## AlLaPt (P4/nmm)
DFT (PBEsol) results
bulk resistivity at room temperature: 50.1 uOhm cm

## 3R-MoS2 (R3m), +1.5% uniaxial strain along [11-20]
BEEF-vdW results
strain energy: 2.263 meV/atom
σ (uniaxial, tension positive): 2.580 GPa

## ScCo<sub>4</sub>Zn (F-43m), +3% uniaxial deformation along [111]
HSE06 hybrid DFT results
V/N: 14.1 Å3/atom

## GaBP<sub>2</sub> (R3m), biaxial ε<sub>∥</sub> = +2%, (0001) plane
PET-OMAD-S+D3(BJ) (machine-learned potential) results
isotropic average of the lattice thermal conductivity tensor at 300 K: 43.41 W/(m K)
phonon thermal conductivity perpendicular to the c-axis at 300 K: 43.69 W/(m K)
lattice contribution to the c-axis thermal conductivity at 300 K: 42.86 W/(m K)
κ<sub>l</sub>,avg (300 K, no isotope scattering): 46.35 W/(m K)

## MgCdInBi (Pmmm)
vdW-DF-C09 results
heat of formation: -0.05 eV atom⁻¹

## coesite (SiO<sub>2</sub>) (C2/c)
DFT (PBEsol) results
V/N: 11.6 Å3/atom
measured: volume = 11.39 Å³/atom (diffraction)

## PtPdSi4 (P4/mmm), at 10 GPa
HISS results
average DOS within approximately ±0.2 eV of the Fermi level: 0.149 states/eV per atom

## Zn3SSe2 (P3m1)
r2SCAN meta-GGA results
heat of formation: -0.88 eV atom⁻¹

## RbKO<sub>2</sub> (C2/c)
DFT-LDA results
electron effective mass: 0.93 m0

## SrCa<sub>5</sub>Ge<sub>2</sub>O<sub>2</sub> (I4/mmm)
r2SCAN meta-GGA results
theoretical density: 3.571 g/cm^3
average nearest-neighbor distance: 2.567 Å
length of lattice vector a: 6.697 Å
unit cell dimension c: 9.647 Å
average nearest-neighbor distance around Ca (CN = 2): 2.363 Å
average nearest-neighbor distance around Sr (CN = 2): 2.485 Å

## K<sub>2</sub>RbOBr (P4/mmm)
GAM results
V/N: 31.6 Å3/atom

## RuGeSi (P-62m)
HSE06 hybrid DFT results
average DOS within approximately ±0.2 eV of the Fermi level: 0.477 states/eV per atom

## Pt<sub>6</sub>GaSb (Fm-3m)
PET-OMat-S (machine-learned potential) results
heat of formation: -0.30 eV atom⁻¹

## CuAuI2 (P-4m2)
rSCAN results
V/N: 30.3 Å3/atom

## CaYPt<sub>2</sub> (Amm2)
r2SCAN meta-GGA results
heat of formation: -1.16 eV atom⁻¹

## BaLi2Se2 (I4/mmm)
PET-OMAD-S (machine-learned potential) results
c<sub>44</sub>: 20.41 GPa
Poisson's ratio from the Hill-averaged bulk and shear moduli: 0.248
longitudinal sound velocity v<sub>l</sub> (polycrystalline): 3.885 km/s
transverse elastic wave velocity in the polycrystal: 2.249 km/s
Debye temperature derived from elastic moduli: 263.9 K

## zinc-blende CuBr
LAK results
V/N: 24.1 Å3/atom
measured: volume = 23.03 Å³/atom (diffraction)

## Ta<sub>2</sub>Ti<sub>2</sub>CN (P-3m1)
r2SCAN meta-GGA results
average DOS within approximately ±0.2 eV of the Fermi level: 0.599 states/eV per atom
Drude plasma energy ħω_p averaged over directions: 3.514 eV
in-plane Drude plasma frequency: 3.480 eV
ω<sub>p</sub> ∥ c: 3.581 eV
(ρλ)_avg over directions: 14.84 10⁻¹⁶ Ω m²
ρλ figure of merit for basal-plane transport: 15.08 10⁻¹⁶ Ω m²

## CaMgK<sub>2</sub>I<sub>6</sub> (Pm)
HISS results
calculated E<sub>g</sub>: 4.30 eV

## DyIrSi3 (I4mm), +1% uniaxial strain along [100]
PBEsol+U results
total magnetic moment per atom: 1.00 μB/atom

## SrMgBeN<sub>2</sub> (I4mm)
r2SCAN meta-GGA results
V/N: 14.6 Å3/atom

## H3 Li2 Rb1 (Immm)
r²SCAN+D4 results
calculated E<sub>g</sub> (direct): 4.544 eV

## MgZnSn (P6<sub>3</sub>/mmc)
DFT (PBEsol) results
wavenumber of the lowest-lying optical phonon at the Brillouin zone centre (negative if imaginary): 54.04 cm-1

## CaAuAl (P-62m)
r2SCAN meta-GGA results
theoretical density: 6.862 g/cm^3
average nearest-neighbor distance: 2.836 Å
length of lattice vector a: 7.204 Å
unit cell dimension c: 4.265 Å
average Au-site bond length (9 nearest neighbors): 2.916 Å

## TaW<sub>2</sub>Mo<sub>2</sub> (I4/mmm)
r²SCAN+SOC results
heat of formation: -0.08 eV atom⁻¹

## AgAuCaGeTe4 (I-4)
GAM results
remark: doubtful: the gap is so narrow that the bands may be inverted
electron effective mass: 0.07 m0

## IrCu (P4/nmm)
DFT (PBEsol) results
V/N: 12.8 Å3/atom

## In<sub>2</sub>Ga<sub>3</sub>P<sub>3</sub>Te<sub>2</sub>Se (Pmm2)
r2SCAN meta-GGA results
hole conductivity effective mass (directional harmonic mean): 0.511 m0
highest Gamma-point phonon wavenumber of the calculated cell: 365.1 cm-1
alloy formation enthalpy from the Pmm2 parent compounds In<sub>2</sub>Ga<sub>3</sub>P<sub>3</sub>Se<sub>3</sub> and In<sub>2</sub>Ga<sub>3</sub>P<sub>3</sub>Te<sub>3</sub>: 8.010 meV/atom

## In4Al3P6As (Cm)
DFT (PBEsol) results
heat of formation: -0.35 eV atom⁻¹

## Sr<sub>3</sub>Ti<sub>2</sub>ZrO<sub>9</sub> (P-3m1)
HISS results
calculated E<sub>g</sub>: 4.51 eV

## FeRhCo<sub>4</sub> (Amm2)
DFT (PBEsol) results
total magnetic moment per atom: 1.59 μB/atom

## AgPbTeF (P4/nmm), at 6 GPa
DFT (PBEsol) results
ε<sub>s</sub>: 37.4